Simulation summary

* hexagonal MgMn6Sn6 (P6/mmm), spins alternating (0001) planes: PBEsol DOS near E_F (about ±0.4 eV) 0.755 states/eV per atom, largest local magnetic moment (spin contribution) 2.462 μ_B; vs experiment: MgMn6Sn6 (P6/mmm): ordered moment = 2.29 μB (single crystal, for Mn, 5 K, single-crystal neutron diffraction)
* Ta3Nb3C2N4 (Pm): PBEsol DOS near E_F (about ±0.4 eV) 0.245 states/eV per atom
* monoclinic C5Si7 (Cm): PBEsol DOS near E_F (about ±0.4 eV) 0.169 states/eV per atom
* monoclinic NbWS3Te (Pm): optB88-vdW (remark: doubtful) DOS near E_F (about ±0.4 eV) 0.498 states/eV per atom
* trigonal SnMoS2Se2 (P3m1), +1.5% biaxial strain in the (0001) plane, other dimensions held: r2SCAN+rVV10 DOS near E_F (about ±0.4 eV) 0.170 states/eV per atom, strain energy 5.646 meV per atom, mean in-plane normal stress in the tension-positive convention 2.792 GPa
* orthorhombic Co3C (Pnma): WC DOS near E_F (about ±0.4 eV) 1.081 states/eV per atom, spin polarization near the Fermi level -56.01 %, largest local magnetic moment (spin contribution) 1.115 μ_B
* cubic Ti2C: LAK DOS near E_F (about ±0.4 eV) 0.473 states/eV per atom
* orthorhombic Hf3WSi8 (Amm2): r2SCAN+D3(BJ)-ATM DOS near E_F (about ±0.4 eV) 0.372 states/eV per atom
* hexagonal ScNi6AsP3 (P-6m2), -2.4% uniaxial strain along [0001]: rev-vdW-DF2 DOS near E_F (about ±0.4 eV) 0.553 states/eV per atom, strain energy 3.888 meV per atom, applied uniaxial stress (σ > 0 for tension) -3.851 GPa
* trigonal W3ReS2Se6 (P3m1): GFN1-xTB (tight binding) (remark: doubtful: it relaxed to a cell whose proportions differ from the given one's by over 8%) DOS near E_F (about ±0.4 eV) 0.282 states/eV per atom, Hill shear modulus 27.02 GPa, Hill Young's modulus E_H 68.20 GPa, second-order elastic constant C11 125.5 GPa, second-order elastic constant C12 29.61 GPa, second-order elastic constant C13 12.35 GPa
* trigonal ordered Ta0.375Nb0.625N (P3m1), -1.6% biaxial strain in the (0001) plane: r²SCAN DOS near E_F (about ±0.4 eV) 0.070 states/eV per atom, strain energy 14.60 meV per atom, mean in-plane normal stress in the tension-positive convention -13.52 GPa
* hexagonal Th5Bi3 (P63/mcm): r2SCAN+D3(BJ)+SOC DOS near E_F (about ±0.4 eV) 1.052 states/eV per atom
* rhombohedral Ti3Ni4 (R-3), +1.12% shear strain between [11-20] and [1-100]: LDA DOS near E_F (about ±0.4 eV) 0.902 states/eV per atom
* monoclinic Fe3CoNi8 (P2/m), +3% biaxial strain in the (010) plane: r²SCAN DOS near E_F (about ±0.4 eV) 0.551 states/eV per atom, spin polarization near the Fermi level -47.88 %, largest local magnetic moment (spin contribution) 3.108 μ_B
* monoclinic MnZnPI (Cm), +2.25% biaxial strain in the (010) plane, other dimensions held: PBE DOS near E_F (about ±0.4 eV) 0.153 states/eV per atom, largest local magnetic moment (spin contribution) 3.967 μ_B, strain energy 4.128 meV per atom, mean in-plane normal stress in the tension-positive convention 1.152 GPa
* monoclinic WTi3O8 (P2/m): TPSS (remark: doubtful) DOS near E_F (about ±0.4 eV) 0.392 states/eV per atom
* orthorhombic TaCuAl (Amm2): r2SCAN+SOC DOS near E_F (about ±0.4 eV) 0.525 states/eV per atom
* magnetite (Fe3O4), -0.8% biaxial strain in the (001) plane: PBE DOS near E_F (about ±0.4 eV) 0.488 states/eV per atom, largest local magnetic moment (spin contribution) 3.503 μ_B; vs experiment: unstrained Fe3O4 (Fd-3m): ordered moment = 3.6 μB (single crystal, for Fe, 298 K, B (octahedral) site, possibly 1.2% Ti, room temperature uncertain)
* monoclinic Nb3W3C5 (Cm), +2.4% uniaxial strain along [100], other dimensions held: PBE DOS near E_F (about ±0.4 eV) 0.416 states/eV per atom, strain energy 8.092 meV per atom, applied uniaxial stress (σ > 0 for tension) 9.574 GPa
* trigonal Co2Ag3Cu11 (P3m1), -0.8% uniaxial strain along [0001]: LDA DOS near E_F (about ±0.4 eV) 0.510 states/eV per atom, spin polarization near the Fermi level -37.03 %, largest local magnetic moment (spin contribution) 1.511 μ_B, strain energy 0.538 meV per atom, applied uniaxial stress (σ > 0 for tension) -1.882 GPa
* orthorhombic HfIr3Rh3As4 (Amm2), +1% biaxial strain in the (100) plane: PBE DOS near E_F (about ±0.4 eV) 0.511 states/eV per atom, strain energy 1.640 meV per atom, mean in-plane normal stress in the tension-positive convention 1.653 GPa
* cubic SnTe2 (Fd-3m): PBEsol+SOC DOS near E_F (about ±0.4 eV) 0.611 states/eV per atom
* orthorhombic TeSe (Imma): LDA DOS near E_F (about ±0.4 eV) 0.527 states/eV per atom
* monoclinic HfTaC2 (P2/m): LDA DOS near E_F (about ±0.4 eV) 0.249 states/eV per atom